According to DFT-r2SCAN, Rb2PbCuBr6 in Fm-3m has a volume per atom of 32.9 A^3/atom.
At the DFT-PBEsol level, Cd2SeTe in P-3m1 shows a volume per atom of 24.7 A^3/atom.
According to MACE-MPA-0 (machine-learned potential), ScNaSe2 in R-3m, rhombohedral has a volume per atom of 23.5 A^3/atom.
According to DFT-PBE, MnP-type PdGe has a volume per atom of 16.8 A^3/atom. Measurements on it find a volume of 15.75 Å³/atom (diffraction).
According to MACE-MPA-0 (machine-learned potential), Ge in P43212 has a volume per atom of 22.0 A^3/atom. Experimentally, it has a volume of 20.45 Å³/atom (diffraction).
According to DFT-PBEsol, CuPt-ordered GaAs0.5Sb0.5 has a volume per atom of 25.6 A^3/atom.
At the MACE-MPA-0+D3(BJ) (machine-learned potential) level, CaLiHGeO4 in P2_1, monoclinic shows a volume per atom of 11.5 A^3/atom.
According to revPBE, ScGaN2 in P-4m2 (+4.5% uniaxial strain along [100]) has a volume per atom of 13.8 A^3/atom.
According to vdW-DF2, C in Fd-3m has a volume per atom of 6.1 A^3/atom. As measured, it has a volume of 5.67 Å³/atom (283 K, diffraction).
At the SevenNet-l3i5 (machine-learned potential) level, Ir5Ni3Ge4 in Pmm2 (remark: doubtful: it relaxed to a cell whose proportions differ from the given one's by over 8%) shows a volume per atom of 13.9 A^3/atom.
At the DFT-PBEsol level, NbSnLaKO6 in F-43m, cubic (at 2.5 GPa) shows a volume per atom of 13.0 A^3/atom.
At the DFT-PBEsol level, NiPd2Mo2Si4 in P3m1, trigonal shows a volume per atom of 15.3 A^3/atom.
According to DFT-PBEsol, MgPb6Se7 in R-3m, rhombohedral has a volume per atom of 27.2 A^3/atom.
At the DFT-PBE level, Ti2Zr2HfN5 in C2/m, monoclinic shows a volume per atom of 11.1 A^3/atom.
According to DFT (LDA), Zn4SSe2Te in Cm, monoclinic has a volume per atom of 22.6 A^3/atom.
According to Stillinger-Weber (force field), Cd3ZnTe4 in P-43m has a volume per atom of 32.5 A^3/atom.